In2AlP2As (space group Cm), at 0.5 GPa by DFT-HSE06 => theoretical smallest direct gap 1.669 eV
KAgCdS2 (space group P2/c) by DFT-HSE06 => theoretical smallest direct gap 3.366 eV; vs observed: KAgCdS2 (alloy, P-3m1): band gap 1.92 eV (diffuse reflectance)
BaCu2HfS4 (space group I222), +1.2% uniaxial strain along [100] by DFT-r2SCAN => theoretical smallest direct gap 1.771 eV
SrTeF6 (space group C2/m) by AM05 => theoretical smallest direct gap 4.439 eV
SrMg2O3 (space group Immm) by GW (G0W0 from PBEsol) => theoretical smallest direct gap 5.360 eV
PbGa2S2Se2 (space group Cccm) by r2SCAN+rVV10 => theoretical smallest direct gap 2.622 eV
BeZn3S4 (space group P-4m2) by DFT-PBEsol => theoretical smallest direct gap 2.602 eV
RbNa2H3 (space group Immm) by DFT-HSE06 => theoretical smallest direct gap 4.199 eV